PBE+U predicts that Cu2CoNiO4 [C2/c, No. 15] has a lattice parameter a of 8.089 Å, a b-axis length of 9.792 Å, a unit-cell parameter c of 5.724 Å and a cell angle beta (conventional cell) of 134.9 degrees.

In the lab, NiMnSb (F-43m) shows a = 5.927 Å and a density of 7530 kg/m³ (C1_b half-Heusler). PBEsol gives C1b NiMnSb a lattice parameter a of 5.819 Å, a density of 7.933 g/cm3, an average nearest-neighbor distance of 2.520 Å, a shortest bond length from Mn to its first coordination sphere of 2.520 Å and a first-shell Mn bond distance (max.) of 2.520 Å.